- SnSi$_{3}$ (#31), (1 0 0) face, 10.1 Å film, hydrogen-capped: WC computed smallest direct gap 0.942 eV
- In$_{2}$PAs (#122), (1 1 0) face, 6.4 Å film: optB88-vdW computed smallest direct gap 0.896 eV
- HfZrO4 (P21/m), (010) surface, 5.4 Å film: HSE06@PBE computed smallest direct gap 5.110 eV
- GaAl2Bi3 (Imm2), (010) surface, 20.2 Å film: revPBE (remark: doubtful: the gap is so narrow that the bands may be crossed or inverted) computed smallest direct gap 0.130 eV
- Al6As4SbP (Cm), (010) surface, 18.4 Å film: HSE06@PBE computed smallest direct gap 1.884 eV
- HfSn$_{2}$S$_{6}$ (#148), two-dimensional crystal, 2 layers: HSE06@PBE computed smallest direct gap 1.974 eV
- orthorhombic palladium disulfide, two-dimensional crystal, 4 layers: LDA computed smallest direct gap 0.854 eV
- t-hafnium oxide, (1 0 0) face, 10.8 Å film: HSE06@PBE computed smallest direct gap 5.561 eV [measured: bulk HfO2 (monoclinic, P21/c): smallest direct gap 5.61 eV (powder, 300 K, diffuse reflectance)]
- barium hafnium sulfide (BaHfS$_{3}$) (#156), (11-20) face, 4.4 Å film: PBE0@PBE computed smallest direct gap 4.728 eV
- Zn$_{2}$SeTe (#156), (11-20) face, 4.1 Å film: HSE06@PBE computed smallest direct gap 3.613 eV [measured: bulk ZnSe0.5Te0.5 (alloy, F-43m): band gap 2.3 eV]
- Sb$_{2}$Se$_{2}$Te (#166): WC+SOC (remark: doubtful: the gap is so narrow that the bands may be crossed or inverted) computed smallest direct gap 0.094 eV
- zircon-type hafnium silicate, (1 1 0) face, 4.7 Å film: HSE06@PBE computed smallest direct gap 5.703 eV
- cesium chloride (CsCl), (110) thin film, about 8 Å thick, with Rb for the outermost Cs: GGA-PBE computed smallest direct gap 4.298 eV
- alpha-lead(II) oxide, two-dimensional crystal, 3 layers: GGA-PBEsol computed smallest direct gap 1.883 eV [measured: bulk PbO (P4/nmm): smallest direct gap 2.84 eV (300 K, optical absorption)]
- silver(II) oxide (AgO) (#88), (0 0 1) face, 11.5 Å film: GGA-PBEsol computed smallest direct gap 0.314 eV
- Hf$_{3}$ZrSe$_{8}$ (#12): rev-vdW-DF2 computed smallest direct gap 0.539 eV